Computed values

HSE run on Pd2YGe2 (I4/mmm), -0.5% uniaxial strain along [100] finished: calculated band gap = 0.0 eV
rev-vdW-DF2 run on Hg2Li2RbCsTe4 (Cmm2) finished: calculated band gap = 1.2 eV
HSEsol run on Zn2GeO4 (I-42m), on the lattice of Zn2SiO4 finished: calculated band gap = 4.0 eV [experiment: unstrained Zn2GeO4 (R-3): band gap 4.68 eV]
LDA run on Sn3YSb4 (Pm-3m) finished: calculated band gap = 0.0 eV
HSE run on YLi2RbCl6 (R-3), +1.8% shear strain between [0001] and [1-100] finished: calculated band gap = 6.7 eV
DSH run on AuBaO2 (C2/m) finished: calculated band gap = 3.6 eV
r²SCAN run on SnTe (Pnma) finished: calculated band gap = 0.3 eV [experiment: SnTe (rock salt): band gap 0.18 eV (300 K, direct)]
evGW@r²SCAN run on MgS2 (Pa-3), -2% biaxial strain in the (001) plane finished: calculated band gap = 4.6 eV
HISS run on rhombohedral TiBaO3, +1.6% biaxial strain in the (11-20) plane, other dimensions held finished: calculated band gap = 4.8 eV [experiment: unstrained TiBaO3 (tetragonal, P4mm): band gap 3.26 eV (298 K)]
AM05 run on Cs3ClI2 (P-3m1) finished: calculated band gap = 4.0 eV
HSE run on BSi2As (I-42d), at 1.5 GPa finished: calculated band gap = 0.6 eV
r²SCAN run on rock-salt PbSe, at 2 GPa finished: calculated band gap = 0.5 eV [experiment: PbSe (Fm-3m) at ambient pressure: band gap 0.27 eV (powder, diffuse reflectance)]